| Compound | Space group | System | Functional | Remark | Result | experiment |
|---|---|---|---|---|---|---|
| trigonal ordered Ba0.5Sr0.5AgZn | P-3m1 | - | PET-OMAD-S (machine-learned potential) | - | lowest optical phonon at the zone centre (negative if imaginary) 62.19 cm⁻¹ | - |
| HfZrC2 | P-3m1 | neutral C vacancy (next to 6 Zr), 36-atom cell | r2SCAN-L | - | density of states within about 0.4 eV of the Fermi level 0.154 states/eV per atom | - |
| rhombohedral I6 Rb1 Sc1 Tl2 | R3 | - | r2SCAN | - | computed widest gap near the Fermi level 2.585 eV; computed gap between filled and empty levels 2.585 eV | - |
| Cr1 Cu2 S4 | - | neutral copper-on-sulfur antisite (CuS) in a sheet, simulation box of 28 atoms | N12-SX | - | net spin moment of the cell 1 μB; largest spin moment on one atom 0.862 μB | - |
| hexagonal Na1 Se1 | P6_3/mmc | - | LDA | doubtful: the gap is so narrow that the bands may be inverted | electron effective mass 0.13 electron masses | - |
| B5SbAs4 | R3m | neutral As vacancy (site 2 of 4), 30-atom cell | LDA | doubtful | net spin moment of the cell 0.128 μB; largest spin moment on one atom 0.021 μB | - |
| TaPt4Zn3 | P4/mmm | Ga substituting for Zn (site 2 of 2), 8.33% Ga | PBEsol | - | density of states within about 0.4 eV of the Fermi level 0.333 states/eV per atom | - |
| hexagonal Al2 Ga1 Ge1 La2 | P-6m2 | (11-20)-oriented surface, d_slab = 8.6 Å | PBEsol | - | work function 3.86 eV | - |
| rhombohedral ordered In0.25Al0.75P0.75Sb0.25 | R3m | - | optPBE-vdW | - | electron effective mass 0.34 electron masses | - |
| tetragonal Ba4 Pd2 Pt1 | I-42d | - | vdW-DF-cx | - | density of states within about 0.4 eV of the Fermi level 0.511 states/eV per atom | - |
| rhombohedral C2 Cr1 N3 Ti4 | R3m | sulfur at the nitrogen position (SN) (site 1 of 3), on 1 of 12 sublattice sites | r2SCAN | - | density of states within about 0.4 eV of the Fermi level 0.289 states/eV per atom; spin polarisation near the Fermi level -12.67 %; largest spin moment on one atom 2.492 μB | - |
| cubic Pt2 Sc1 Y1 | Fm-3m | - | PET-OMat-S (machine-learned potential) | - | shear modulus (Hill average) 16.81 GPa; Young's modulus (Hill average) 48.17 GPa; elastic constant C11 177.1 GPa; elastic constant C12 90.77 GPa; elastic constant C44 7.83 GPa; Poisson's ratio (Hill average) 0.433 | - |
| cubic V | Im-3m | (111)-oriented surface, d_slab = 16.2 Å | PBEsol | - | surface energy 3.00 J/m² | V (bcc, Im-3m): mean surface energy = 2.5 J/m² |
| tetragonal Pd1 Sn2 Sr1 Zn1 | P4/nmm | - | HSE06 | - | computed band gap 0.00 eV | - |
| chalcopyrite ZnGeP2 | I-42d | Re substituting for Ge, 1 in 8 | r2SCAN | - | substitution energy 1.45 eV | - |
| orthorhombic Ba1 Ga2 Si2 Sr2 | Immm | (010)-oriented surface, d_slab = 12.1 Å | HSE12s | doubtful: it includes the strain energy of another functional's geometry | surface energy 0.90 J/m² | - |
| rhombohedral C16 Ge1 Mg16 N31 | R3m | - | r2SCAN | - | lattice constant a 13.23 Å; lattice constant c 14.26 Å | - |
| tetragonal Ca1 Co1 P2 Rh1 | I-4m2 | (100)-oriented surface, d_slab = 7.8 Å | PBEsol | - | surface energy 1.40 J/m² | - |
| tetragonal Pd8 Sc2 Te1 | P4/mmm | - | PBEsol | - | density of states within about 0.4 eV of the Fermi level 0.295 states/eV per atom | - |
| Cu3Au-type Pd3Sn | - | silicon at the tin position (SiSn), on 1 of 8 sublattice sites | HSE06 | doubtful: it includes the strain energy of another functional's geometry | substitution energy 0.82 eV | - |
| In6P2AsSb3 | Pm | - | mBJ | - | computed widest gap near the Fermi level 0.341 eV; computed gap between filled and empty levels 0.341 eV | - |
| monoclinic ordered Rb1.5K0.5AgP | Pm | - | r2SCAN | - | lattice constant a 6.394 Å; lattice constant b 6.067 Å; lattice constant c 6.510 Å | - |
| tetragonal Al1 B2 Fe2 | P4/mbm | (100)-oriented surface, d_slab = 8.3 Å | HISS | doubtful | work function 4.66 eV | - |
| Pt8Ag | P-31m | (0001) surface, 13.6 Å film | HSE06 | - | work function 5.81 eV | - |
| triclinic Mg1 Sn1 Zn1 Zr1 | P-1 | - | PBEsol | - | density of states within about 0.4 eV of the Fermi level 0.375 states/eV per atom; shear modulus (Hill average) 57.44 GPa; Young's modulus (Hill average) 141.5 GPa; Poisson's ratio (Hill average) 0.232; longitudinal speed of sound in a polycrystal 5.028 km/s; transverse speed of sound in a polycrystal 2.971 km/s | - |
| TiNbCo6 | P-6m2 | neutral Nb-on-Co antisite (site 1 of 2), 24-atom cell | rev-vdW-DF2 | doubtful: the average over energy may be far from the value at the Fermi level itself, and can even change the other way | density of states within about 0.4 eV of the Fermi level 1.053 states/eV per atom | - |
| monoclinic B3 C3 Si4 Ti10 | P2/m | - | PET-MAD-S 1.6 (machine-learned potential) | - | bulk modulus 157 GPa | - |
| monoclinic Bi1 Ni1 Sn6 | C2/m | - | LDA | - | density of states within about 0.4 eV of the Fermi level 0.476 states/eV per atom | - |
| orthorhombic ordered Ga0.4Al0.6N | Imm2 | germanium at the gallium position (GeGa), on 1 of 10 sublattice sites | r2SCAN+D3(BJ)-ATM | - | computed widest gap near the Fermi level 3.517 eV; computed gap between filled and empty levels 0.000 eV | Ga0.4Al0.6N (alloy, wurtzite, P63mc): band gap = 4.72 eV (film, 295 K, optical transmission) |
| Co3Pt3Ni | R3m | - | EAM (force field) | - | volume 12.8 Å³ per atom | - |
| monoclinic Ga1 La3 Si1 | P2_1/m | (010)-oriented surface, d_slab = 4.9 Å | PBEsol | - | work function 2.83 eV | - |
| monoclinic Ba1 Cu1 Sn1 | C2/m | (010)-oriented surface, d_slab = 8.7 Å | optB86b-vdW | - | density of states within about 0.2 eV of the Fermi level 0.467 states/eV per atom | - |